1. Li2La (Fd-3m): SevenNet-l3i5 (machine-learned potential) (remark: without LO-TO splitting) ω_max(Γ) 378 cm⁻¹
2. monoclinic In4Al2N3As3 (#8): SevenNet-l3i5 (machine-learned potential) (remark: without LO-TO splitting) ω_max(Γ) 592 cm⁻¹
3. HgS (P63mc), +2.25% biaxial strain in the (0001) plane: DFT (PBEsol) (remark: without LO-TO splitting) ω_max(Γ) 274 cm⁻¹ [experiment: unstrained HgS (P3121): highest zone-centre phonon = 342 cm⁻¹ (Raman and infrared spectroscopy)]
4. cubic LiMgAuSn (#216): r2SCAN meta-GGA (remark: without LO-TO splitting) ω_max(Γ) 302 cm⁻¹
5. trigonal AuCu2 (#164), -1% axial strain in the [0001] direction: DFT-LDA (remark: without LO-TO splitting) ω_max(Γ) 254 cm⁻¹
6. wurtzite InAs, (11-20) in-plane biaxial strain of +1%, no out-of-plane cell relaxation: PET-OMat-S (machine-learned potential) (remark: without LO-TO splitting) ω_max(Γ) 194 cm⁻¹ [experiment: InAs (P63mc): highest zone-centre phonon = 217.2 cm⁻¹ (nanostructure, 78 K, Raman scattering)]
7. tetragonal Li3AlN2 (#141): DFT (PBEsol) (remark: without LO-TO splitting) ω_max(Γ) 975 cm⁻¹
8. tetragonal Sr2SbH (#123): SevenNet-l3i5 (machine-learned potential) (remark: without LO-TO splitting) ω_max(Γ) 478 cm⁻¹
9. NiAs-type NiTe (#194), (0001) in-plane biaxial strain of +1%, no out-of-plane cell relaxation: DFT (PBEsol) (remark: without LO-TO splitting) ω_max(Γ) 212 cm⁻¹
10. B2 LiMg (Pm-3m), at 3 GPa: PET-OMAD-S (machine-learned potential) (remark: without LO-TO splitting) ω_max(Γ) 360 cm⁻¹
11. hexagonal CoCu3 (#187): EAM (force field) (remark: without LO-TO splitting) ω_max(Γ) 279 cm⁻¹
12. cubic Rb2VNbO6 (#225): DFT (PBEsol) (remark: without LO-TO splitting) ω_max(Γ) 786 cm⁻¹